With r2SCAN, we obtain for Lu3SeS2 in P-3m1 a phonon-limited resistivity at 300 K of 51.0 μΩ cm.

With r2SCAN, we obtain for Al3Cu7Pr2 in P2/m a volume of 16.2 Å³/atom.

Calculations on ordered Hg0.5Cd0.5Te0.5Se0.5 in R3m with r2SCAN+rVV10 yield a density of 6.83 g/cm³, an energy above competing phases of 41 meV/atom and a cohesive energy of 2.22 eV/atom.

Calculations on Fe3AlH in Pm-3m with r2SCAN yield an energy of formation of -0.12 eV/atom.

With HSE06, we obtain for Mn2Ge3O8 in C2/m (temperature: 300) a share of the heat-carrying phonons' scattering that is by four-phonon collisions at 300 K by the Boltzmann equation in HSE06 of 5.0 % and a free path beyond which half of the heat is carried at 300 K by the Boltzmann equation in HSE06 of 47.5 nm.

With r2SCAN, we obtain for HfSrTeO6 in P312 (remark: without LO-TO splitting) a top optical phonon of 690 cm-1.

Calculations on Cd4Na3 in Immm with r2SCAN+rVV10 yield a width of the hyperbolic range of photon energy of 0.00 eV, a chroma C* of 1, a lightness L* of 91, a redness a* of 1, a yellowness b* of 0.0 and a least plasma energy over polarisations of 5.68 eV.

Calculations on the (102) surface of Zn4O3Se in I-42m with r2SCAN yield an ionization energy of 6.02 eV.

With r2SCAN, we obtain for LaBO3 in Pnma a lattice thermal conductivity along a at 300 K by the Boltzmann equation in r2SCAN of 4.08 W/(m K), a lattice thermal conductivity along b at 300 K by the Boltzmann equation in r2SCAN of 4.07 W/(m K), a lattice thermal conductivity along c at 300 K by the Boltzmann equation in r2SCAN of 4.11 W/(m K), a free path beyond which half of the heat is carried at 300 K by the Boltzmann equation in r2SCAN of 16.7 nm, a mean lattice thermal conductivity with one isotope of each element at 300 K by the Boltzmann equation in r2SCAN of 4.48 W/(m K) and a share of the heat-carrying phonons' scattering that is by four-phonon collisions at 300 K by the Boltzmann equation in r2SCAN of 6.7 %.

Calculations on InAgS2 in Pna21 with strained cells' levels (r2SCAN, without spin-orbit coupling) yield a holes' deformation potential of 2.7 eV.

Calculations on the (210) surface of Zr3Rh in I-42m with r2SCAN yield a work function of 3.71 eV.

With Boltzmann equation in the hybrid HSE06, we obtain for GaAlN2 in P3m1 a share of the lattice thermal conductivity that is tunnelling between modes at 300 K by the Boltzmann equation in HSE06 of 0.03 %, a ratio of the best direction's lattice thermal conductivity to the worst's at 300 K by the Boltzmann equation in HSE06 of 1.55, a lattice thermal conductivity in its worst direction at 300 K by the Boltzmann equation in HSE06 of 138.58 W/(m K), a mean width of the phonons, as a share of their frequency, at 300 K by the Boltzmann equation in HSE06 of 0.30 % and a mean lattice thermal conductivity in HSE06 at 300 K of 189.63 W/(m K).

Calculations on Zn5AuPt6 in Immm with r2SCAN yield a volume of 14.6 Å³/atom.

Measurements on Sr2CaTeO6 (P21/c) find a band gap of 3.75 eV (monoclinic double perovskite, ceramic, UV-vis diffuse reflectance). Calculations on Sr2CaTeO6 in P21/c with r2SCANh yield a calculated band gap of 5.36 eV.

With HSE06, we obtain for InAgSiTe4 in I-4 a calculated least direct gap of 2.13 eV.

With Boltzmann equation in r2SCAN, we obtain for ordered Mg0.5Hg0.5Se in I-42d (temperature: 300, grain: 20) a mean lattice thermal conductivity at 300 K by the Boltzmann equation in r2SCAN of 0.71 W/(m K), a lattice thermal conductivity in its worst direction at 300 K by the Boltzmann equation in r2SCAN of 0.67 W/(m K), a ratio of the best direction's lattice thermal conductivity to the worst's at 300 K by the Boltzmann equation in r2SCAN of 1.16, a mean width of the phonons, as a share of their frequency, at 300 K by the Boltzmann equation in r2SCAN of 5.22 %, a share of the lattice thermal conductivity that is tunnelling between modes at 300 K by the Boltzmann equation in r2SCAN of 15.25 % and a mean lattice thermal conductivity in r2SCAN at 300 K in grains of 20 nm of 0.413 W/(m K).